First-principles data

DFT-PBEsol predicts that NbTaCo₁₀ (P312, trigonal) (1.5 GPa) has a calculated electronic band gap of 0.0 eV. hybrid DFT (HSE06) predicts that Cd₂Si₂PAs₃ (Cm, monoclinic) (P1-type order, 50% pairs of dissimilar atoms) has a calculated electronic band gap of 0.0 eV. DFT-PBEsol predicts that orthorhombic Cu₂GeSe₃ ([010] axis strained uniaxially by +1.5%) has a calculated electronic band gap of 0.0 eV. In the lab, unstrained Cu2GeSe3 (Imm2) shows a band gap of 0.78 eV. SCAN predicts that Ga3Al2P2Sb3 (I-4m2) has a calculated electronic band gap of 0.4 eV.